| crystal | symmetry | case | measured | functional | result |
|---|---|---|---|---|---|
| rhombohedral Ba4CuSi19Zn3 | R3c, no. 161 | - | - | r²SCAN | energy of formation -0.2 eV per atom |
| orthorhombic samarium(III) telluride | Pnma, no. 62 | - | - | r²SCAN | volume 32 Å³ per atom |
| rhombohedral Ba3OSi | R-3c, no. 167 | (02-21) surface | - | r2SCAN+rVV10 | surface energy 0.7 J/m² |
| cubic lead(II) oxide | P2_13, no. 198 | - | PbO (P4/nmm): volume 19.64 Å³/atom (diffraction) | r²SCAN | volume 20 Å³ per atom |